Calculated properties

formula & space group & theory & remark & result & observed \\
\hline
CsCaHfF7 & Pbcm & HSE06 & - & calculated bandgap energy 8.67 eV & - \\
Si with 5% Ge, doped with 10^18.5 cm⁻³ Ga, grown at 700 °C & - & VASP (PBEsol with hybrid band edges) & - & log₁₀ of the free-hole density n$_{h}$ in cm⁻³ 18.35; acceptor energy level 0.0413 eV; solid solubility as log10(atoms/cm³) 19.01; dopant supersaturation -0.195 eV & - \\
(P, S)-codoped CdTe (10^17 and 10^17.5 cm⁻³, respectively) grown at 900 °C and an anion share of 0.1 & - & VASP (PBEsol) & in holes, at the solubility limit & log10 of the maximum achievable doping in cm⁻³ 19.65 & - \\
HfZr2 & P6/mmm & r²SCAN & - & ΔH$_{f}$ -0.03 eV per atom & - \\
CuAlBr4 & P-42c & r²SCAN & - & volume per atom 29.2 Å3/atom & volume 29.04 Å³/atom (293 K, diffraction) \\
HfAuGa(0001) & P$\bar{6}$m2, hexagonal & r²SCAN & - & surface formation energy 1.69 J/m^2 & - \\
UPt$_{3}$ & I4/mmm, tetragonal & r²SCAN & - & calculated density 19.08 g/cm3; energy relative to the most stable decomposition products 78 meV per atom; cohesive energy E$_{c}$ 6.43 eV per atom; density of states at the Fermi energy 0.69 per eV per atom & UPt3 (hexagonal, P63/mmc): density 19.4 g/cm³ (from lattice parameters) \\
Li$_{3}$OCl(110) & Pm$\bar{3}$m, cubic & r2SCAN+rVV10 & - & surface formation energy 0.76 J/m^2 & - \\
NaLi4Cl5 & R-3m & r²SCAN & - & calculated bandgap energy 6.75 eV & - \\
BaNiTeO$_{6}$ & P312, trigonal & r2SCAN+U & - & net magnetic moment μ 0.00 Bohr magnetons per atom & - \\
GaAs with Be impurities at 10^17.6 cm⁻³, grown at 600 °C under conditions corresponding to 0.5 on a scale from anion-poor (0) to anion-rich (1) & - & HSE (33% exact exchange) defect energies with PBEsol corrections in mass action & an upper limit & log₁₀(compensating charge density/cm⁻³) 12 & - \\
4H-SiC, doped with 10^20.25 cm⁻³ Al, grown at 2100 °C with anion share 1 & - & our DFT code (r2SCAN) & - & log₁₀ of the free-hole density n$_{h}$ in cm⁻³ 19.90; acceptor energy level 0.160 eV; log₁₀(compensating charge density/cm⁻³) 15.87; dopant supersaturation -0.324 eV & - \\